DFT (PBEsol) predicts that Ti$_{4}$AgZn (P4/mmm) has a V/N of 16 Å³ per atom.
r2SCAN+SOC predicts that Hg substituting for Au in LaAuGa2Al4 (P4/mmm) (25% Hg) has a DOS within ~0.4 eV of E$_{F}$ of 0.250 states/eV per atom.
MACE-MPA-0 (machine-learned potential) gives carbon incorporated on the nitrogen sublattice (site 1 of 4) in ordered Sc$_{0.125}$In$_{0.875}$N (C2/m) (1 of 16 replaced) an energy of substitution of 2.3 eV.
GW (G₀W₀@r2SCAN) gives a (001) film of ZnWO4 (about 8 Å thick ({101} on the underlying tetragonal axes)) a theoretical band-gap energy of 4.4 eV.
hybrid DFT (HSE06) predicts that Pb4CdS5 (I4/m) has an effective mass of electrons of 0.22 mₑ.
DFT (PBEsol) predicts that EuRu$_{2}$As$_{2}$ (I4/mmm) has a DOS within ~0.2 eV of E$_{F}$ of 0.809 states/eV per atom, a spin polarisation of the electronic states near the Fermi level of 57.19 % and a highest spin moment of any atom of 6.760 Bohr magnetons.
mBEEF gives aluminum incorporated on the copper sublattice in infinite-layer SrCuO$_{2}$ (25% Al substitution) (remark: doubtful: the average over energy may be far from the value at the Fermi level itself, and can even change the other way) a DOS within ~0.4 eV of E$_{F}$ of 0.126 states/eV per atom.
DFT (r2SCAN) predicts that arsenic incorporated on the nitrogen sublattice (site 3 of 4) in InAl$_{2}$N$_{2}$P (Cm) (1 of 12 replaced) has a unit-cell parameter a of 12.92 Å, a cell parameter along the b axis of 3.548 Å, a unit-cell parameter c of 8.394 Å, a mean dopant–neighbour distance over the 4 closest atoms of 2.410 Å and a relative change in mean atomic volume of 4.303 %.
r2SCAN+rVV10 predicts that a neutral nickel vacancy (14-fold site) in Ru$_{2}$CoNi$_{2}$Al$_{5}$ (P4mm) (relative to the pure elements, supercell of 40 atoms) has an energy of formation of 1.7 eV.
MS1 predicts that the Ge$_{5}$Si (1 0 0) surface (P2$_{1}$/m) (slab thickness 13.8 Å, H-passivated) has a theoretical lowest direct bandgap of 1.410 eV.
WC gives B1 potassium bromide a theoretical lowest direct bandgap of 4.397 eV. In experiments on it, the band gap is 7.4 eV.
DFT (r2SCAN) gives the La$_{4}$Pd$_{2}$Sn$_{5}$ (1 1 0) surface (C2/m) (thickness t = 8.6 Å) an average nearest-neighbour interatomic distance of 2.881 Å, a slab thickness d between the centres of the outermost atoms of 7.343 Å and a shortest interatomic distance d$_{min}$ of 2.678 Å.
DD-r2SCANH gives Sb substituting for Sn in CaSnP2O8 (C2/m) (1 in 4) (remark: doubtful) a theoretical largest gap near E$_{F}$ of 3.126 eV.
DFT (PBEsol) gives a neutral scandium vacancy in ScAgZn$_{2}$ (F$\bar{4}$3m) (relative to the pure elements, supercell of 32 atoms) an energy of formation of 1.0 eV.
rVV10 gives a neutral zirconium antisite on the hafnium site (next to 4 S) in Hf$_{3}$ZrS$_{7}$Te (Pm) (relative to the pure elements, supercell of 24 atoms) an energy of formation of -0.1 eV.
r2SCAN+rVV10 predicts that hafnium incorporated on the zirconium sublattice in YZrCo$_{2}$ (P4/mmm) (1 of 8 replaced) has a DOS within ~0.4 eV of E$_{F}$ of 0.466 states/eV per atom, a spin polarisation of the electronic states near the Fermi level of 36.70 %, a net μ$_{spin}$ per cell of 10.88 Bohr magnetons and a highest spin moment of any atom of 1.323 Bohr magnetons.